orthorhombic MgPd5 (Cmmm) by HISS => volume 15.1 Å³/atom
WN (P63mc) by MACE-MPA-0 (machine-learned potential) (remark: doubtful) => volume 9.9 Å³/atom; vs measured: WN (P-6m2): volume 10.23 Å³/atom (diffraction)
tetragonal Ti4V (I4/m) by DFT (PBEsol) => volume 15.8 Å³/atom
BaSrGe (F-43m) by DFT-LDA => volume 37.4 Å³/atom